- Ni3Sn4 (C2/m), -2.4% uniaxial strain along [100]: SevenNet-l3i5 (machine-learned potential) volume 18.1 Å^3/atom [observed: unstrained Ni3Sn4 (C2/m): volume = 17.86 Å³/atom (diffraction)]
- NbMo3Co3 intermetallic (P-6m2), -1.5% strain applied along the [11-20] axis: r²SCAN volume 13.3 Å^3/atom
- Rb2CdGeTe4 (I-42m): TPSSh volume 35.8 Å^3/atom
- lead cadmium tin sulfide (PbCdSnS3) (P3m1): PBEsol volume 23.0 Å^3/atom
- LaAlF6 (Fm-3m), +2% uniaxial strain along [110]: HSE06 volume 17.8 Å^3/atom
- Co2PtAl4 intermetallic (C2/m), R-3m-ordered, unlike-pair fraction 100%: PET-OMat-S (machine-learned potential) volume 13.8 Å^3/atom
- HfZrCN (P4mm): PET-OMat-S (machine-learned potential) volume 12.4 Å^3/atom
- D022 NbAl3 (I4/mmm), +2% biaxial strain in the (110) plane: LDA volume 15.9 Å^3/atom
- magnesium platinum oxide (MgPtO3) (P6322): PBEsol volume 11.5 Å^3/atom
- ScAuHg intermetallic (P4/mmm): optB88-vdW volume 19.6 Å^3/atom
- magnesium nickel tantalum oxide (MgNi2TaO6) (R3): PBEsol volume 10.1 Å^3/atom
- Nb12WO33 (C2), -0.5% biaxial strain in the (100) plane: PBEsol volume 13.7 Å^3/atom
- Zn2Pb2SbPAs2 (P1): PET-OMAD-S (machine-learned potential) volume 26.8 Å^3/atom
- cadmium manganese oxide (Cd2MnO3) (P-3m1): PET-OMat-S (machine-learned potential) volume 12.9 Å^3/atom
- MoPt2 (P6/mmm): PBEsol volume 15.1 Å^3/atom [observed: MoPt2 (Immm): volume = 15.06 Å³/atom (diffraction)]
- GeC (Imm2): rev-vdW-DF2 volume 15.9 Å^3/atom
- magnesium indium aluminum selenide (MgInAlSe4) (I-4): PBEsol volume 26.7 Å^3/atom
- C20H8N2S4 (P21): r2SCAN+D3(BJ) (remark: doubtful: it relaxed to a cell whose proportions differ from the given one's by over 8%) volume 11.9 Å^3/atom [observed: volume = 12.16 Å³/atom (298 K, diffraction)]
- Cu2ZnSnS4 (Ama2): PET-MAD-S 1.6 (machine-learned potential) volume 20.0 Å^3/atom [observed: Cu2ZnSnS4 (I-4): volume = 20.02 Å³/atom (293 K, diffraction)]
- MnAuLi intermetallic (I4mm), parallel spin alignment: PBEsol volume 14.9 Å^3/atom
- ZrTiIr6 (Fm-3m), +0.8% uniaxial strain along [001]: r²SCAN volume 15.0 Å^3/atom
- Co2Pt7 intermetallic (P-31m): EAM (force field) volume 14.1 Å^3/atom
- CsLiTeSe (P3m1): PBEsol volume 35.0 Å^3/atom
- calcium hafnium bismuth oxide (Ca2HfBiO6) (R3), +2% strain applied along the [1-100] axis: MACE-MPA-0 (machine-learned potential) volume 14.5 Å^3/atom
- zirconium niobium tantalum germanide (ZrNbTa2Ge2) (P4mm): PBEsol volume 17.5 Å^3/atom
- Mo3Ta5 intermetallic (P4/mmm): LDA volume 16.3 Å^3/atom
- MoTe2 (P21/m): rev-vdW-DF2 volume 25.7 Å^3/atom [observed: MoTe2 (P63/mmc): volume = 24.96 Å³/atom (diffraction)]
- Na2AlNiO4 (P2/m): PBEsol (remark: not the ground state) volume 9.6 Å^3/atom
- Ti2GeSiO8 (I-4): PBEsol volume 9.1 Å^3/atom
- vanadium chromium carbide (V2CrC2) (Cmc21): SevenNet-l3i5 (machine-learned potential) volume 9.5 Å^3/atom
- Hf3Ta2C3N2 (I4/mmm): N12 volume 11.1 Å^3/atom
- KAsSeTe (R3m): r²SCAN volume 29.2 Å^3/atom